When hexagonal Ba1 O9 Si3 Ti1 [P-6c2] is calculated with DFT (PBE), the volume is 13.8 Å³ per atom. In the lab, it shows a volume of 13.31 Å³/atom (diffraction).
We ran MACE-MPA-0 (machine-learned potential) on trigonal Ag1 Cu6 In5 [P3m1] (external pressure of 2 GPa) and found that its volume is 17.9 Å³ per atom.
We ran DFT-LDA on tetragonal C2 Fe1 Mn7 [P4/mmm] (remark: doubtful) and found that its volume is 9.8 Å³ per atom.
We ran SevenNet-l3i5+D3(BJ) (machine-learned potential) on monoclinic Lu1 Nb1 O8 Sc1 Ta1 [P2] (+1.5% (010) biaxial strain) and found that its volume is 12.3 Å³ per atom.